DFT results

Compound & Space group & Case & Functional & Result & measured \\
\hline
rock-salt tantalum carbide & Fm-3m, no. 225 & under biaxial strain of -3% in the (001) plane & PET-OMat-S (machine-learned potential) & average volume per atom 11 A^3/atom & unstrained TaC (Fm-3m): volume = 11.04 Å³/atom (diffraction) \\
cadmium tin phosphide chalcopyrite & - & - & DFT (PBEsol) & heat of formation -0.1 eV per atom & formation enthalpy = -89.8 kJ/mol \\
cubic perovskite lead metastannate & Pm-3m, no. 221 & - & optB88-vdW & incompressibility 157 GPa & - \\
Zn2InAlO5 & P6_3/mmc, no. 194 & under biaxial strain of -1% in the (0001) plane & DFT (PBEsol) & static dielectric constant κ 10 & - \\